First-principles data

Hf2TiVN4 in Cmmm, Zr_Hf center, 12.5% Zr | GGA-PBEsol | lattice parameter a 6.166 Å | lattice parameter b 8.704 Å | unit-cell edge length c 3.085 Å | avg. dopant–NN distance (6 neighbors) 2.203 Å | volume change per atom 0.342 %
SnGeSi2O8 in Cmm2, H_O center (next to 1 Ge, 1 Si and 1 Sn), 6.25% H | r²SCAN | lattice parameter a 6.176 Å | lattice parameter b 6.241 Å | unit-cell edge length c 5.826 Å | avg. dopant–NN distance (3 neighbors) 1.988 Å | volume change per atom 1.671 %
WVS3Se in P3m1, Cr_V center, 1 in 4 | PBE+D3(BJ) | lattice parameter a 3.165 Å | unit-cell edge length c 12.09 Å | avg. dopant–NN distance (6 neighbors) 2.370 Å | volume change per atom -0.856 %
SrPd2BiP in Fmm2 | GGA-PBEsol | lattice parameter a 6.255 Å | lattice parameter b 6.267 Å | unit-cell edge length c 10.85 Å | crystal density 8.439 g/cc | average nearest-neighbor distance 2.649 Å | mean Bi–neighbor distance (5 nearest neighbors) 2.784 Å
LiSbS2 in C2/c, Sn_Sb center, under +0.5% of biaxial strain in the (100) plane ({112} on the underlying tetragonal axes), 12.5% Sn | GGA-PBEsol | lattice parameter a 7.564 Å | lattice parameter b 7.634 Å | unit-cell edge length c 6.627 Å | avg. dopant–NN distance (6 neighbors) 2.737 Å | volume change per atom -0.393 %
LuAl3O6 in R3 | GGA-PBEsol | lattice parameter a 4.986 Å | unit-cell edge length c 13.21 Å
CrSb2 in Pnnm | GGA-PBEsol (remark: not the ground state) | lattice parameter a 6.031 Å | lattice parameter b 6.762 Å | unit-cell edge length c 3.143 Å | crystal density 7.657 g/cc | average nearest-neighbor distance 2.654 Å | shortest interatomic distance d_min 2.654 Å; vs experimental value: a = 6.028, b = 6.874, c = 3.272 Å (powder, on the paper's own axes), density = 7.25 g/cm³ (loellingite, 80 K)
tetragonal SnF2, In_Sn center, 25% In | GGA-PBEsol | lattice parameter a 5.052 Å | unit-cell edge length c 7.969 Å | avg. dopant–NN distance (4 neighbors) 2.199 Å | volume change per atom -2.514 %
InAlAsSb in Pmm2, Ge substituting for As, 25% Ge | GGA-PBEsol | lattice parameter a 4.278 Å | lattice parameter b 4.338 Å | unit-cell edge length c 6.149 Å | avg. dopant–NN distance (4 neighbors) 2.544 Å | volume change per atom 0.120 %
Hg3S2Te in P3m1 | DFT-LDA | lattice parameter a 4.253 Å | unit-cell edge length c 10.52 Å | crystal density 7.997 g/cc | average nearest-neighbor distance 2.558 Å | shortest interatomic distance d_min 2.483 Å
Ag2AlGaTe4 in I-4, Co substituting for Al, 1 in 4 | GGA-PBE | lattice parameter a 6.369 Å | unit-cell edge length c 12.26 Å | avg. dopant–NN distance (4 neighbors) 2.527 Å | volume change per atom -1.539 %
ZnSnO3 in R3c, Bi_Sn center, 1 in 8 | GGA-PBE | lattice parameter a 5.382 Å | unit-cell edge length c 14.33 Å | avg. dopant–NN distance (6 neighbors) 2.236 Å | volume change per atom 1.968 %